Simulation summary

When MgZn3Ga2 [Immm] is calculated with r²SCAN, the density of states within about 0.4 eV of the Fermi level is 0.257 states/eV per atom.
When NbMoS3Se [Pm] is calculated with r²SCAN (remark: doubtful: it includes the strain energy of another functional's geometry), the formation energy is -1.03 eV/atom.
When Lu substituting for Nb in Cu3Nb2O8 [P-1] (1 in 4) is calculated with HSE06 (remark: not the ground state; doubtful), the calculated widest gap near the Fermi level is 1.911 eV. In experiments on Cu3Nb2O8 (P-1), the band gap is 2.5 eV (film, 145 nm, 295 K, UV-vis absorption edge).
We ran r²SCAN on the (100) surface of Pt7Ga2Sn [I4/mmm] (4.0 Å film) (remark: doubtful) and found that its density of states within about 0.2 eV of the Fermi level is 0.477 states/eV per atom.
We ran r²SCAN on neutral Al on the In site (Al_{In}) (site 4 of 5) in In5AlN6 [P3m1] (36-site supercell, all Δμ = 0 relative to the elemental phases) and found that its formation energy is -2.90 eV.
We ran HSE06 on In8N3Sb5 [Cm] and found that its density of states within about 0.4 eV of the Fermi level is 0.159 states/eV per atom.
We ran PBEsol on Mn substituting for Cu (site 1 of 4) in Mg3YCu8 [Cm] (1 in 24) and found that its substitution energy is 0.94 eV.
When neutral B in an interstitial position (B_{i}) in RuCoNiAl [I-4m2] (32-site supercell, all Δμ = 0 relative to the elemental phases) is calculated with PBEsol, the formation energy is -0.24 eV.
When the (110) Sc4TiIn5 surface [P4/mmm] (8.8 Å thin film) is calculated with PET-OMat-S (machine-learned potential), the surface energy is 0.94 J/m2.
We ran PBEsol on BaSrZnBi2 [Cmc21] and found that its volume is 34.4 Å³/atom.
We ran r²SCAN on the (10-10) FeCo3Pd2 surface [P-3m1] (4.5 Å thin film) and found that its surface energy is 1.89 J/m2.
When a neutral Cu vacancy defect (Vac_{Cu}) in BaCu2GeS4 [P3121] (supercell size: 24 atoms) is calculated with BEEF-vdW (remark: doubtful: the moment doesn't fit the electron count, so bands are partly filled on this k-mesh), the net spin moment of the cell is 0.740 μB and the largest spin moment on one atom is 0.112 μB.
We ran r²SCAN on a B-on-Te substitution (B_{Te}) (site 2 of 2) in mitrofanovite Pt3Te4 (sublattice concentration 1/16) and found that its lattice constant a is 3.959 Å, its lattice constant c is 37.48 Å, its mean distance from the doped site to its 3 nearest neighbours is 2.105 Å and its change in volume per atom is -1.039 %.
We ran TASK on the (110) HfNbMnCo surface [F-43m] (6.5 Å thin film) and found that its net magnetic moment is 0.68 μB/atom.
When Mo2OsTe4 [P-1] is calculated with r²SCAN, the hole mass (harmonic mean over directions) is 0.562 m_e.
We ran MACE-MPA-0 (machine-learned potential) on a C-on-N substitution (C_{N}) in GaAlNP [P-4m2] (sublattice concentration 1/8) and found that its substitution energy is 2.14 eV.
We ran BEEF-vdW on CaO3 [Aea2] and found that its mean electron effective mass is 1.50 m_e.
When a film, in (100) orientation, of Au2Ag3 (roughly 10 Å in thickness, outermost Ag sites occupied by Cu) is calculated with HSE06 (remark: doubtful), the work function is 4.72 eV.
When Rb2MgCrH6 [P-3m1] is calculated with r²SCAN, the elastic constant C33 is 105.9 GPa, the elastic constant C44 is 5.84 GPa, the Poisson's ratio (Hill average) is 0.252, the longitudinal speed of sound in a polycrystal is 3.754 km/s, the transverse speed of sound in a polycrystal is 2.163 km/s and the elastic Debye temperature is 284.0 K.
We ran HSE06 on Mg2PbSnS4 [P2/m] and found that its lattice constant a is 6.760 Å, its lattice constant b is 3.904 Å and its lattice constant c is 6.910 Å.
When Zr3CoBi [P21/m] is calculated with optB86b-vdW, the density of states within about 0.2 eV of the Fermi level is 0.860 states/eV per atom.
When a film, in (110) orientation, of ZrPtZnIn (roughly 9 Å in thickness, outermost In sites occupied by Al) is calculated with HSE06, the electron affinity is 4.33 eV.
When Y4Sb3Te [Cmmm] is calculated with HSE06, the calculated band gap is 0.00 eV.
When the (010) Zr6N5O surface [C2/m] (14.5 Å thin film) is calculated with TM, the calculated band gap is 0.00 eV.
We ran HSE06 on Sn2TiTe6 [P-31m] (remark: doubtful: it includes the strain energy of another functional's geometry) and found that its formation energy is -0.27 eV/atom.
When the (110) W8Mo surface [I4/mmm] (20.0 Å thin film) is calculated with HSE06, the density of states within about 0.2 eV of the Fermi level is 0.431 states/eV per atom.
When the (10-10) Sc3CoGa3Sn2 surface [P-62m] (12.0 Å thin film) is calculated with PBEsol, the density of states within about 0.2 eV of the Fermi level is 0.547 states/eV per atom.
When the neutral O self-interstitial (O_{i}) in Hf4O [Pm-3m] (40-atom cell, Hf-rich growth conditions) is calculated with PBEsol, the formation energy is 0.45 eV.
When neutral Se on the Mo site (Se_{Mo}) (site 2 of 3) in TaMo3Se7Te [P3m1] (36-site supercell, all Δμ = 0 relative to the elemental phases) is calculated with PET-OMAD-S (machine-learned potential) (remark: doubtful: it includes the strain energy of another functional's geometry), the formation energy is 4.02 eV.
When La substituting for Ca in Ca2NI [P63/mmc] (1 in 16) is calculated with DD-r2SCANH, the calculated widest gap near the Fermi level is 3.242 eV and the calculated gap between filled and empty levels is 0.000 eV.
When the (100) Co2Pt surface [Pnma] (10.3 Å thin film) is calculated with HSE03 (remark: doubtful: the cells may be in different spin or electronic states, so their differences needn't come from the stated change), the density of states within about 0.2 eV of the Fermi level is 0.328 states/eV per atom, the spin polarisation near the Fermi level is -13.86 % and the largest spin moment on one atom is 2.371 μB.
We ran PBEsol on the (11-20) YNiAl4Ge2 surface [R-3m] (4.1 Å thin film) and found that its surface energy is 1.32 J/m2.